{"formula": "hcp titanium", "case": "ε_biax = -2.4% in the (0001) plane", "xc": "DFT-PBEsol", "a [Å]": 2.832, "length of lattice vector c [Å]": 4.686, "theoretical density [g cm⁻³]": 4.883, "average distance from each atom to its closest neighbor [Å]": 2.832, "shortest Ti nearest-neighbour distance [Å]": 2.832, "d_max from Ti to its first coordination shell [Å]": 2.857, "measured": "unstrained Ti (P63/mmc): a = 2.95, c = 4.683 Å (293 K); unstrained Ti (α, hexagonal, P63/mmc): density = 4.5 g/cm³"}
{"formula": "zinc-blende BP", "sg": "F-43m", "xc": "DFT-PBEsol", "a [Å]": 4.521, "theoretical density [g cm⁻³]": 3.003, "average distance from each atom to its closest neighbor [Å]": 1.958, "shortest P nearest-neighbour distance [Å]": 1.958, "d_max from P to its first coordination shell [Å]": 1.958, "measured": "a = 4.538 Å (zincblende, 298 K), density = 2.89 g/cm³ (sphalerite, 300 K, pycnometry)"}
{"formula": "alpha-Sn", "sg": "Fd-3m", "case": "+1% uniaxial strain along [111]", "xc": "DFT-PBEsol", "a [Å]": 6.551, "theoretical density [g cm⁻³]": 5.610, "average distance from each atom to its closest neighbor [Å]": 2.835, "shortest Sn nearest-neighbour distance [Å]": 2.835, "d_max from Sn to its first coordination shell [Å]": 2.842, "avg. transverse strain εT [%]": -0.266, "measured": "unstrained Sn (alpha, Fd-3m): a = 6.47 Å (286 K); unstrained Sn (α (gray), Fd-3m): density = 5.77 g/cm³ (293 K)"}
{"formula": "D022 titanium trialuminide", "xc": "DFT-PBEsol", "a [Å]": 3.815, "length of lattice vector c [Å]": 8.543, "theoretical density [g cm⁻³]": 3.441, "average distance from each atom to its closest neighbor [Å]": 2.697, "measured": "a = 3.84, c = 8.58 Å (D0_22), density = 3.35 g/cm³"}
{"formula": "CsBr2F", "sg": "P4/mmm", "case": "ε_biax = +2% in the (001) plane", "xc": "DFT-r2SCAN", "a [Å]": 4.356, "length of lattice vector c [Å]": 7.302, "theoretical density [g cm⁻³]": 3.735, "average distance from each atom to its closest neighbor [Å]": 2.573, "shortest F nearest-neighbour distance [Å]": 2.464, "d_max from F to its first coordination shell [Å]": 2.464}
{"formula": "Hf2Ge", "sg": "I4/mcm", "xc": "DFT-PBEsol", "a [Å]": 6.555, "length of lattice vector c [Å]": 5.245, "theoretical density [g cm⁻³]": 12.66, "average distance from each atom to its closest neighbor [Å]": 2.743, "measured": "a = 6.574, c = 5.361 Å (CuAl2 type)"}
{"formula": "ordered Sn0.5Ge0.5Se2", "sg": "I-4", "xc": "DFT-PBEsol", "a [Å]": 5.824, "length of lattice vector c [Å]": 10.11, "theoretical density [g cm⁻³]": 4.913, "average distance from each atom to its closest neighbor [Å]": 2.402}
{"formula": "B2 CoAl", "sg": "Pm-3m", "case": "+2.25% biaxial strain in the (111) plane", "xc": "DFT-PBEsol", "a [Å]": 2.857, "theoretical density [g cm⁻³]": 6.123, "average distance from each atom to its closest neighbor [Å]": 2.422, "shortest Co nearest-neighbour distance [Å]": 2.422, "d_max from Co to its first coordination shell [Å]": 2.491, "(111) out-of-plane strain [%]": -0.915, "measured": "unstrained CoAl (Pm-3m): a = 2.86 Å; unstrained CoAl (B2, Pm-3m): density = 6.14 g/cm³ (from lattice parameters)"}
{"formula": "wurtzite aluminum nitride", "case": "ε_biax = -1.2% in the (0001) plane", "xc": "DFT-PBEsol", "a [Å]": 3.083, "length of lattice vector c [Å]": 5.032, "theoretical density [g cm⁻³]": 3.286, "average distance from each atom to its closest neighbor [Å]": 1.883, "shortest Al nearest-neighbour distance [Å]": 1.883, "d_max from Al to its first coordination shell [Å]": 1.904, "measured": "unstrained AlN (2H, P63mc): density = 3.26 g/cm³; unstrained AlN (wurtzite, P63mc): a = 3.112, c = 4.981 Å"}
{"formula": "YGa2", "sg": "P6/mmm", "xc": "DFT-r2SCAN", "a [Å]": 4.173, "length of lattice vector c [Å]": 4.144, "theoretical density [g cm⁻³]": 6.069, "average distance from each atom to its closest neighbor [Å]": 2.665, "shortest Ga nearest-neighbour distance [Å]": 2.409, "d_max from Ga to its first coordination shell [Å]": 2.409, "measured": "a = 4.2, c = 4.1 Å"}
{"formula": "hexagonal lanthanum oxysulfide", "sg": "P-3m1", "xc": "DFT-PBEsol", "a [Å]": 4.016, "length of lattice vector c [Å]": 6.872, "theoretical density [g cm⁻³]": 5.916, "average distance from each atom to its closest neighbor [Å]": 2.520, "shortest S nearest-neighbour distance [Å]": 3.011, "d_max from S to its first coordination shell [Å]": 3.011, "measured": "a = 4.051, c = 6.943 Å (A-type rare earth oxide), density = 5730 kg/m³"}
{"formula": "Al2CuAg", "sg": "P2/m", "xc": "DFT-PBEsol", "a [Å]": 4.560, "unit cell dimension b [Å]": 2.863, "length of lattice vector c [Å]": 4.853, "theoretical density [g cm⁻³]": 6.327, "average distance from each atom to its closest neighbor [Å]": 2.668, "∠(a, c) of the conventional cell [degrees]": 111.0}
{"formula": "rutile-type rhodium dioxide", "case": "ε_biax = -1.5% in the (110) plane", "xc": "DFT-PBEsol", "a [Å]": 4.452, "length of lattice vector c [Å]": 3.032, "theoretical density [g cm⁻³]": 7.456, "average distance from each atom to its closest neighbor [Å]": 1.924, "shortest Rh nearest-neighbour distance [Å]": 1.905, "d_max from Rh to its first coordination shell [Å]": 1.957, "measured": "unstrained RhO2 (P42/mnm): a = 4.487, c = 3.089 Å (powder X-ray diffraction), density = 7.2 g/cm³"}
{"formula": "wurtzite ZnO", "sg": "P63mc", "case": "at 2 GPa", "xc": "DFT-PBEsol", "a [Å]": 3.223, "length of lattice vector c [Å]": 5.202, "theoretical density [g cm⁻³]": 5.774, "average distance from each atom to its closest neighbor [Å]": 1.965, "shortest Zn nearest-neighbour distance [Å]": 1.965, "d_max from Zn to its first coordination shell [Å]": 1.972, "measured": "ZnO (hexagonal, P63mc) at ambient pressure: density = 5.66 g/cm³; ZnO (wurtzite, P63mc) at ambient pressure: a = 3.249, c = 5.207 Å (300 K)"}
{"formula": "O3-type sodium cobalt oxide", "case": "under 5 GPa", "xc": "DFT-PBEsol", "a [Å]": 2.867, "length of lattice vector c [Å]": 15.16, "theoretical density [g cm⁻³]": 5.260, "average distance from each atom to its closest neighbor [Å]": 2.005, "shortest Co nearest-neighbour distance [Å]": 1.913, "d_max from Co to its first coordination shell [Å]": 1.913, "measured": "NaCoO2 (O3 three-layer trigonal, R-3m) at ambient pressure: a = 2.889, c = 15.609 Å (single crystal, hexagonal setting, single-crystal diffraction)"}
{"formula": "SnNi2Ti", "sg": "Fm-3m", "case": "under 8 GPa", "xc": "DFT-PBEsol", "a [Å]": 5.955, "theoretical density [g cm⁻³]": 8.932, "average distance from each atom to its closest neighbor [Å]": 2.579, "shortest Sn nearest-neighbour distance [Å]": 2.579, "d_max from Sn to its first coordination shell [Å]": 2.579, "change in cell volume [%]": -4.085, "measured": "SnNi2Ti (AlCu2Mn type, Fm-3m) at ambient pressure: density = 8.35 g/cm³ (powder, X-ray density); SnNi2Ti (full-Heusler cubic, Fm-3m) at ambient pressure: a = 6.095 Å (powder)"}
{"formula": "ordered Ge0.75Si0.25", "sg": "P-4m2", "xc": "DFT-PBEsol", "a [Å]": 3.962, "length of lattice vector c [Å]": 5.602, "theoretical density [g cm⁻³]": 4.644, "average distance from each atom to its closest neighbor [Å]": 2.417}
{"formula": "B2AsSb", "sg": "P-4m2", "case": "under 12 GPa", "xc": "DFT-PBEsol", "a [Å]": 3.436, "length of lattice vector c [Å]": 4.887, "theoretical density [g cm⁻³]": 6.282, "average distance from each atom to its closest neighbor [Å]": 2.080, "shortest Sb nearest-neighbour distance [Å]": 2.171, "d_max from Sb to its first coordination shell [Å]": 2.171}
{"formula": "Nowotny–Juza lithium zinc arsenide", "xc": "DFT-PBEsol", "a [Å]": 5.890, "theoretical density [g cm⁻³]": 4.786, "average distance from each atom to its closest neighbor [Å]": 2.551, "measured": "a = 5.939 Å (powder, X-ray diffraction), density = 4.58 g/cm³ (zincblende)"}
{"formula": "AlBaGeH", "sg": "P3m1", "case": "uniaxial [0001] strain of +1.6%", "xc": "DFT-PBEsol", "a [Å]": 4.319, "length of lattice vector c [Å]": 5.184, "theoretical density [g cm⁻³]": 4.717, "average distance from each atom to its closest neighbor [Å]": 2.150, "shortest H nearest-neighbour distance [Å]": 1.745, "d_max from H to its first coordination shell [Å]": 1.745, "measured": "unstrained AlBaGeH (P3m1): a = 4.345 Å (powder diffraction)"}
{"formula": "wurtzite zinc sulphide", "sg": "P63mc", "case": "ε_biax = +1.5% in the (0001) plane", "xc": "DFT-PBEsol", "a [Å]": 3.838, "length of lattice vector c [Å]": 6.149, "theoretical density [g cm⁻³]": 4.126, "average distance from each atom to its closest neighbor [Å]": 2.328, "shortest Zn nearest-neighbour distance [Å]": 2.328, "d_max from Zn to its first coordination shell [Å]": 2.338, "measured": "unstrained ZnS (wurtzite 2H, P63mc): density = 4.09 g/cm³ (X-ray density); unstrained ZnS (α, P63mc): a = 3.81, c = 6.26 Å (300 K)"}
{"formula": "ordered Ga0.5Al0.5Sb", "sg": "P-4m2", "case": "ε_biax = -1.2% in the (001) plane", "xc": "DFT-r2SCAN", "a [Å]": 4.308, "length of lattice vector c [Å]": 6.215, "theoretical density [g cm⁻³]": 4.899, "average distance from each atom to its closest neighbor [Å]": 2.653, "shortest Ga nearest-neighbour distance [Å]": 2.651, "d_max from Ga to its first coordination shell [Å]": 2.651}
{"formula": "ZnKAs", "sg": "P63/mmc", "xc": "DFT-PBEsol", "a [Å]": 4.197, "length of lattice vector c [Å]": 10.16, "theoretical density [g cm⁻³]": 3.844, "average distance from each atom to its closest neighbor [Å]": 2.786, "measured": "a = 4.23, c = 10.234 Å (diffraction)"}
{"formula": "HfSiC2", "sg": "R3m", "case": "uniaxial [0001] strain of -1%", "xc": "DFT-r2SCAN", "a [Å]": 3.308, "length of lattice vector c [Å]": 16.51, "theoretical density [g cm⁻³]": 7.345, "average distance from each atom to its closest neighbor [Å]": 1.959, "shortest Hf nearest-neighbour distance [Å]": 2.093, "d_max from Hf to its first coordination shell [Å]": 2.196}